Ta2W (space group I4/mmm) by PET-OMAD-S (machine-learned potential) → volume 17.0 Å³ per atom
MgZnS2 (space group I-42d), +3% uniaxial deformation along [110] by DFT-r2SCAN → volume 21.3 Å³ per atom
Ba2Zn4Al2SiGe (space group Amm2) by r²SCAN+SOC → volume 21.7 Å³ per atom
Cu2In2S3Te (space group C2) by DFT-r2SCAN → volume 23.2 Å³ per atom
NbRhGe (space group F-43m) by PET-OMAD-S (machine-learned potential) → volume 17.2 Å³ per atom
SnSiO4 (space group C2221) by DFT-r2SCAN → volume 16.1 Å³ per atom
ZrVS4 (space group Cm) by DFT (LDA) → volume 18.0 Å³ per atom
Mg3Zn2Te5 (space group I-4m2) by PET-OMAD-S (machine-learned potential) → volume 31.1 Å³ per atom
InGa3AsSb3 (space group Pm) by DFT (LDA) → volume 27.8 Å³ per atom
chalcopyrite copper gallium sulfide by DFT (LDA) → volume 17.7 Å³ per atom [measured: volume 18.75 Å³/atom (diffraction)]
MgCd2ZnSe4 (space group R3m) by WC → volume 26.6 Å³ per atom
Pt2Mo-type VNi2, biaxial ε_∥ = +1.6%, (010) plane by DFT-HSE06 → volume 11.1 Å³ per atom [measured: unstrained VNi2 (Immm): volume 11.57 Å³/atom (diffraction)]